With PBEsol, we obtain for FeNi5B4 (C2/m, #12) a magnetic moment per atom of 0.18 μB per atom.

With r2SCAN+rVV10, we obtain for the Zn_In defect (next to 1 In and 3 S) in In2Ga2SSe3 (P3m1, #156) (1 in 8) a theoretical largest spacing between adjacent energy levels near the Fermi level of 0.860 eV and a theoretical energy of the lowest unoccupied state relative to the highest occupied state of 0.000 eV.

Calculations on Rh2CoAl3 (P4/mmm, #123) with LDA yield an electronic density of states near the Fermi level (within about 0.2 eV) of 0.336 states/eV per atom and a max. atomic spin moment ms of 0.000 Bohr magnetons.

Calculations on the (001) surface of Mo5Al3 (I4/mcm) (8.8 Å film) with PBEsol yield a surface formation energy of 2.51 J/m2.

With PET-OMat-S (machine-learned potential), we obtain for CaZn2GaAl (I-4m2) a volume of 19.4 Å^3/atom.

Experimentally, CdS (F-43m) has a volume of 24.81 Å³/atom (diffraction). With PET-OMAD-S (machine-learned potential), we obtain for CdS (P4_2/mnm, #136) a volume of 26.0 Å^3/atom.

Calculations on the v_S^{0} defect in USiS (P4/nmm, #129) (24-atom cell) with PBEsol yield an electronic density of states near the Fermi level (within about 0.4 eV) of 1.737 states/eV per atom, an electron spin polarization in an energy window around EF of 52.64 %, a total spin magnetic moment of the cell of 14.52 Bohr magnetons and a max. atomic spin moment ms of 1.585 Bohr magnetons.

With r2SCAN+D3(BJ), we obtain for Zr2SSeTe2 (Pm, #6) a heat of formation of -1.39 eV per atom.

Calculations on Cs2BaZnCdS4 (Cm, #8) with HSE06 yield a ρ_calc of 4.125 g/cm³, a mean NN distance of 2.749 angstrom, an a of 16.83 angstrom, a unit-cell parameter b of 4.310 angstrom, a c-axis lattice parameter of 8.457 angstrom and an interaxial angle β in the conventional cell of 111.4 °.

With HSE06, we obtain for the v_Lu^{0} defect in RbLuO2 (P6_3/mmc, #194) (32-atom cell) a theoretical largest spacing between adjacent energy levels near the Fermi level of 3.534 eV, a theoretical energy of the lowest unoccupied state relative to the highest occupied state of 0.000 eV, a total spin magnetic moment of the cell of 3 Bohr magnetons and a max. atomic spin moment ms of 0.441 Bohr magnetons.

Calculations on RhPt2Ni5 (I4/mmm) with LDA yield a theoretical energy gap of 0.00 eV.

Calculations on a (10-11) thin film of LaZn2As2 (about 10 Å thick (on the ordered crystal's own axes)) with r2SCAN yield an electronic density of states near the Fermi level (within about 0.2 eV) of 0.405 states/eV per atom.